Crystal, Space group, System, Theory, Remark, Result, observed
AuGaTe2, No. 156, "(11-20) surface, slab thickness = 8.8 Å", PBEsol, -, calculated minimum direct energy gap 0.995 eV, -
Ba2CaReS6, I4/m, -, PBE, "doubtful: the average over energy may be far from the value at the Fermi level itself, and can even change the other way", electronic density of states near the Fermi level (within about 0.4 eV) 0.532 states/eV per atom, -
TaW3Si8, No. 69, "point defect Al_{Si} (next to 5 Si and 5 W), 1 out of 16", WC, doubtful: it includes the strain energy of another functional's geometry, substitutional energy 0.3 eV, -
WC-type niobium mononitride, No. 187, "(11-20) surface, slab thickness = 7.4 Å", PBE, -, electronic density of states near the Fermi level (within about 0.2 eV) 0.553 states/eV per atom, -
B20 cobalt monosilicide, -, -, PBEsol, -, cell parameter a 4.385 Å; mass per unit volume 6.854 g/cm^3; average distance from each atom to its closest neighbor 2.297 Å; closest atom–atom distance 2.297 Å, "a = 4.447 Å (FeSi type (B20), X-ray diffraction), density = 6.506 g/cm³ (FeSi type)"
CoAl6, No. 12, -, MEAM (force field), -, G_Hill 38.46 GPa; VRH Young's modulus 102.3 GPa, -
sinoite (disilicon dinitride oxide), -, -, LDA, -, cell volume per atom 12 Å³/atom, volume = 11.76 Å³/atom (diffraction)
Na2Se2S, Cmc21, -, r2SCAN, -, cell volume per atom 24 Å³/atom, -
Ga2AlP3, Imm2, "(100) surface, 11.7 Å film", LDA, doubtful: it includes the strain energy of another functional's geometry, surface energy γ 1.0 J/m², -
IrO2, P42/mnm, "F substituting for O, 1 in 16", PBE, -, electronic density of states near the Fermi level (within about 0.4 eV) 0.483 states/eV per atom, -
LiNiO2 (lithium nickelate), No. 12, "(100) surface, slab thickness = 9.5 Å", PET-OMat-S (machine-learned potential), -, surface energy γ 1.2 J/m², -
Hf3Ge2SiN8, No. 12, -, HSE06@PBE, -, calculated bandgap 2.3 eV, -